PtS2Cl2 in C2/m, +0.8% uniaxial strain parallel to [010] by HSE06+D3 → cell volume per atom 21.2 Å³ per atom
BeSe in P6_3/mmc by SevenNet-l3i5+D3(BJ) (machine-learned potential) → energy difference ΔE with respect to the zincblende phase 447.2 meV atom⁻¹
NbW3O8 in R3m by HSE06+D3(BJ) (remark: doubtful: it includes the strain energy of another functional's geometry) → E_form -1.95 eV per atom
Pb5SnS5Se in P3m1 by AM05 (remark: doubtful: the gap is so narrow that the bands may be crossed or inverted) → computed lowest direct band-gap energy E_dir 0.109 eV
MgCdSnS3 in P3m1, +1% biaxial strain in the (11-20) plane, other dimensions held by DFT-PBEsol → min. optical phonon freq. at Γ (imag. as negative) 62.35 1/cm
CuSiAsS in R3m by DFT-r2SCAN → bulk modulus B_0 85 GPa
N2S3O2 in C2/c, under 6 GPa by r2SCAN+D3(BJ) → lattice parameter a 15.44 Å, length of lattice vector b 4.232 Å, c-axis lattice parameter 5.832 Å, volumetric mass density 2.750 g/cc, average nearest-neighbor distance 1.512 Å, minimum first-shell distance around S 1.471 Å; vs experimental value: N2S3O2 (C2/c): a = 16.329, b = 4.518 Å (X-ray structure determination, on the paper's own axes)
CaCdAsH in P6_3mc by evGW0@PBEsol → computed lowest direct band-gap energy E_dir 2.008 eV
AsNS2F6 in C2/m, under 0.5 GPa by HISS → computed energy band gap 3.58 eV
Na3Ta2NbO9 in Cmmm by SevenNet-l3i5 (machine-learned potential) (remark: without LO-TO splitting) → top zone-centre optical mode 879 1/cm
Au2Al2S3Se in C2 by DFT-r2SCAN → volumetric mass density 5.911 g/cc, average nearest-neighbor distance 2.312 Å, lattice parameter a 11.83 Å, length of lattice vector b 5.815 Å, c-axis lattice parameter 5.837 Å, ∠(a, c) of the conventional cell 119.3 deg
NbTaV in Imma by WC → density of states within about 0.2 eV of the Fermi energy 1.307 states/eV per atom